First-principles data

[HISS] NaCeOsH6 (F-43m), at 8 GPa: largest spin moment on one atom = 0.946 μB
[DFT-HSE06] fergusonite yttrium tantalate (C2/c), uniaxial strain ∥ [100]: +1%: computed smallest direct gap = 5.931 eV, energy relative to the unstrained cell = 0.802 meV/atom, uniaxial stress, positive in tension = 2.054 GPa; vs experiment: unstrained YTaO4 (C2/c): optical gap 5.0 eV (single crystal, absorption edge from Tauc plots of polarized transmittance)
[DFT-HSE06] MgCrH6 (R-3): computed band gap = 0.0 eV
[DFT-r2SCAN] Sc2CO (R-3m): volume = 14 Å³/atom